Computed values

| Compound | Space group | System | experiment | Method | Result |
|---|---|---|---|---|---|
| Heusler Ni₂MnSn | Fm3̄m | antimony incorporated on the tin sublattice, 12.5% Sb doping | - | PBEsol | lattice parameter along the a axis 5.963 Å; mean distance between the dopant and its 8 nearest neighbours 2.557 Å; relative change in volume per atom 0.067 % |
| In7As2Sb5 | R3m | - | - | PBE | lattice parameter along the a axis 4.606 Å; cell parameter along the c axis 78.93 Å |
| rhombohedral SnGeSTe | R3m | phosphorus incorporated on the tellurium sublattice, 1 out of 7 | - | r2SCAN | lattice parameter along the a axis 4.052 Å; cell parameter along the c axis 22.21 Å; mean distance between the dopant and its 3 nearest neighbours 2.466 Å; relative change in volume per atom -2.095 % |
| trigonal AlGa₂As₃ | P3m1 | - | - | r2SCAN | lattice parameter along the a axis 4.010 Å; cell parameter along the c axis 9.820 Å; crystallographic density Dx 4.750 g/cm³; mean nearest-neighbour distance 2.454 Å; shortest interatomic contact 2.452 Å |
| monoclinic Mg₂Zn₄S₃Te₃ | Cm | - | - | r2SCAN | lattice parameter along the a axis 7.177 Å; b lattice parameter 12.43 Å; cell parameter along the c axis 6.781 Å |
| triclinic InGaAl₂Sb₄ | P1 | tin incorporated on the aluminum sublattice (site 2 of 2), 1 out of 8 | - | PBE | lattice parameter along the a axis 4.495 Å; b lattice parameter 7.823 Å; cell parameter along the c axis 7.800 Å; mean distance between the dopant and its 4 nearest neighbours 2.892 Å; relative change in volume per atom 2.462 % |
| MoNi | - | (001) film, about 11 Å thick ({001} on the underlying tetragonal axes) | - | PBE | lattice parameter along the a axis 3.140 Å; mean nearest-neighbour distance 2.514 Å; out-of-plane distance between the outermost atoms 9.223 Å |
| NbW3S8 | P-6m2 | Sb substituting for S (site 3 of 4), 1 in 24 | - | PBE+D3(BJ) | lattice parameter along the a axis 3.196 Å; cell parameter along the c axis 24.33 Å; mean distance between the dopant and its 3 nearest neighbours 2.772 Å; relative change in volume per atom 1.572 % |
| trigonal GeSi₅ | P3̄m1 | - | - | PBE | lattice parameter along the a axis 3.904 Å; cell parameter along the c axis 19.11 Å |
| trigonal InGaAs₂ | P3m1 | silicon incorporated on the arsenic sublattice (next to 1 Ga and 3 In), 1 out of 18 | - | PBEsol | lattice parameter along the a axis 4.131 Å; cell parameter along the c axis 6.875 Å; mean distance between the dopant and its 4 nearest neighbours 2.503 Å; relative change in volume per atom -0.350 % |
| pyrophanite (MnTiO₃) | - | antimony incorporated on the titanium sublattice, 1 out of 8 | - | PBEsol | lattice parameter along the a axis 5.133 Å; cell parameter along the c axis 14.09 Å; mean distance between the dopant and its 6 nearest neighbours 2.151 Å; relative change in volume per atom 2.252 % |
| rhombohedral Zr₅C₂N₃ | R3̄m | - | - | PBE | lattice parameter along the a axis 3.285 Å; cell parameter along the c axis 40.16 Å |
| Co2ZrSi2 | I4/mmm | - | - | PBEsol | lattice parameter along the a axis 3.705 Å; cell parameter along the c axis 9.584 Å |
| orthorhombic CaBi₂ | Cmcm | - | a = 4.697, b = 17.069, c = 4.613 Å (diffraction, on the paper's own axes) | PBEsol | lattice parameter along the a axis 4.719 Å; b lattice parameter 16.77 Å; cell parameter along the c axis 4.527 Å; crystallographic density Dx 8.494 g/cm³; mean nearest-neighbour distance 3.256 Å; shortest interatomic contact 3.178 Å |
| triclinic Sb₄Se₃Te₃ | P1̄ | silicon incorporated on the antimony sublattice (site 1 of 2), 1 out of 12 | - | rVV10 | lattice parameter along the a axis 4.226 Å; b lattice parameter 7.306 Å; cell parameter along the c axis 10.29 Å; mean distance between the dopant and its 6 nearest neighbours 2.938 Å; relative change in volume per atom -1.293 % |
| Te | - | (101̄1) surface slab, thickness ≈ 15 Å | - | PBEsol | lattice parameter along the a axis 4.297 Å; b lattice parameter 14.04 Å; mean nearest-neighbour distance 2.821 Å; out-of-plane distance between the outermost atoms 15.33 Å |